Simulation summary

- rhombohedral Mg2Cd2HgTe5 in #160, -3.6% (0001) biaxial strain: TASK calculated band gap 1.47 eV
- cubic ordered Zr0.5Ti0.5Zn2 in #216, +2.25% (001) biaxial strain: HSE06 calculated band gap 0.00 eV
- BAl5N4P2 in P3m1: HSE06 calculated band gap 0.00 eV
- trigonal SrBiAsO6 in #149, +2.4% biaxial strain parallel to (0001), zero out-of-plane strain: DSH calculated band gap 4.28 eV
- In2Ga3P3O3 in Pmm2: SCAN+rVV10 calculated band gap 0.81 eV
- cubic Li7P in #225: HSE12 calculated band gap 0.00 eV
- orthorhombic ZrPdZn2 in #44: HSE06 calculated band gap 0.00 eV
- CsYTe2 in P63/mmc, on the lattice of CsLaTe2: DD-r²SCANH calculated band gap 2.79 eV
- rhombohedral Sn3NO4F3 in #146, at a pressure of 10 GPa: HISS calculated band gap 1.85 eV
- tetragonal Sc2AuAg in #123: HSEsol+SOC calculated band gap 0.00 eV
- cubic CaO2 in #205: HSE06 calculated band gap 5.55 eV
- Heusler Co2MnSb in Fm-3m: r²SCAN+SOC calculated band gap 0.00 eV
- cubic ordered Mg0.25Zn0.75O in #215, ε = -4.5% along [001], all other strain components zero: r2SCAN calculated band gap 1.86 eV; vs observed: Mg0.25Zn0.75O (alloy, P63mc): band gap 3.83 eV (film, optical absorption)
- hexagonal Sc4AlGaN2 in #187: PBEsol calculated band gap 0.00 eV
- 8H-SiC, +0.5% (0001) biaxial strain: TASK calculated band gap 2.43 eV; vs observed: unstrained SiC (8H, P63mc): band gap 2.86 eV (indirect, exciton gap)
- monoclinic La3Y3InGa2Ge3 in #5, +3% (001) biaxial strain: HSE06 calculated band gap 0.00 eV
- trigonal VMoN2 in #164: PBEsol+DMFT calculated band gap 0.00 eV
- tetragonal CaLa2InN in #123, same cell size and shape as SrLa2InN: MS-B86bl calculated band gap 0.00 eV
- V6IrNi in Pm-3: OFR2 calculated band gap 0.00 eV
- FeB-type HfSi in #62, +0.5% (100) biaxial strain: HSE12s calculated band gap 0.00 eV
- rhombohedral AlTe in #166, R-3m symmetry prior to optimization: PBEsol+D3(BJ) calculated band gap 0.90 eV
- rhombohedral CaAgSeI in #166, same cell size and shape as CaAgTeI: DSH calculated band gap 3.39 eV
- orthorhombic AgAlIn2 in #38: HSE06 calculated band gap 0.00 eV
- AlGeO3 in P-31m, at 10 GPa: DD-r²SCANH calculated band gap 7.24 eV
- monoclinic V2Au in #12, ε = -2.4% along [001], all other strain components zero: r2SCAN calculated band gap 0.00 eV
- rhombohedral SrNiAuCd in #160, same cell size and shape as SrNiAuZn: HSE12 calculated band gap 0.00 eV
- γ-GaSe, -1% uniaxial deformation along [1-100]: SOGGA calculated band gap 1.02 eV; vs observed: unstrained GaSe (R3m): band gap 2.1 eV (Photoluminescence)
- rhombohedral La2ZnTiO6 in #148: HSE06 calculated band gap 4.93 eV; vs observed: La2ZnTiO6 (P21/c): band gap 3.9 eV (powder, diffuse reflectance)
- tetragonal MgCdSeS in #109: PBE0-1/3 calculated band gap 2.63 eV
- MgZn2SSe2 in P3m1: PBE0 calculated band gap 1.42 eV
- orthorhombic ordered Sc0.5In0.5N in #59, at a pressure of 6 GPa: HSE06 calculated band gap 2.98 eV
- Cu2MnSiSe4 in I-42m: LDA (remark: doubtful: the gap is so narrow that the bands may be crossed or inverted) calculated band gap 0.12 eV